Computed values

We ran HSE06+D3 on ordered Ge0.0625Si0.9375C (Pm) and found that its mass density is 3.51 g cm⁻³.

We ran r²SCAN+rVV10 on YGeTe (P-3m1) and found that its net magnetic moment μ is 0.0 Bohr magnetons per atom.

When Ag2FeCrSe4 (R3m) is calculated with r2SCAN meta-GGA, the net magnetic moment μ is 0.4 Bohr magnetons per atom.

When Li2CdSiTe4 (I-4) (start: r²SCAN) is calculated with GW (G0W0@r²SCAN), the calculated bandgap is 3.0 eV.

When Al5Si18C20PN4(12-1) (Pm) is calculated with r2SCAN meta-GGA (remark: may be polar), the specific surface energy is 3.3 J m⁻².

When In2GeTe (P-4m2) is calculated with HSE06 hybrid DFT, the calculated bandgap is 0.5 eV.

We ran r2SCAN meta-GGA on ScCoPtGa (F-43m) and found that its enthalpy of formation is -0.8 eV per atom.

When NH4InSeS (P212121) is calculated with r²SCAN+rVV10, the net magnetic moment μ is 0.0 Bohr magnetons per atom.

When the (100) surface of YMgO (Cmce) is calculated with r2SCAN meta-GGA, the specific surface energy is 0.9 J m⁻².

We ran r2SCAN meta-GGA on Mg6ScHf5N12 (P2/m) and found that its volume per atom is 11 Å³/atom.

We ran r2SCAN meta-GGA on Nb2TlC (R-3m) and found that its mass density is 10.03 g cm⁻³, its decomposition energy (negative if stable) is 91 meV atom⁻¹, its cohesive energy per atom is 5.99 eV per atom and its DOS at the Fermi level is 0.44 per eV per atom.

When LiCa4GaAs2Te3 (P2/m) is calculated with r²SCAN+rVV10, the net magnetic moment μ is 0.0 Bohr magnetons per atom.

When SrIrO3 (Pnma) is measured, the bulk modulus is 187.1 GPa. When perovskite SrIrO3 (Pnma) is calculated with r2SCAN meta-GGA, the B_0 is 190 GPa.

When Sr2CuO2(O2) (P-1) is calculated with r²SCAN+U+rVV10, the modulus of rigidity (G) is 37 GPa and the E is 97 GPa.

When Hf4BN3 (Pm-3m) is calculated with r2SCAN meta-GGA, the modulus of rigidity (G) is 179 GPa and the E is 433 GPa.

We ran r²SCAN+rVV10 on the (01-11) surface of BaZn3S4 (P3121) and found that its specific surface energy is 0.8 J m⁻².

We ran RPBE on La6RuBi3Se2(10-1) (C2/m) (remark: on (10−1), next to La and Ru) and found that its E_ads(dissociated N2, adjacent fragments, RPBE) is -1.61 eV.

When the (110) surface of Mg2CuZn3 (P4332) is calculated with r2SCAN meta-GGA, the vacuum work function is 4.3 eV.

We ran r2SCAN meta-GGA on MgMnGa2 (P4/mmm) and found that its volume per atom is 16 Å³/atom.

When Zn3BeAl8O16 (I-42d) is calculated with r2SCAN meta-GGA, the enthalpy of formation is -3.0 eV per atom.

We ran optB86b-vdW on GaClF2 (P4/ncc) and found that its volume per atom is 18 Å³/atom.

We ran r²SCAN+U on Sm6WMo5O18 (P21) and found that its B_0 is 188 GPa.

We ran r2SCAN meta-GGA on TiWB2 (Amm2) and found that its enthalpy of formation is -0.8 eV per atom.

We ran r2SCAN meta-GGA on Cu2ZnTiO4 (C2/m) and found that its net magnetic moment μ is 0.0 Bohr magnetons per atom.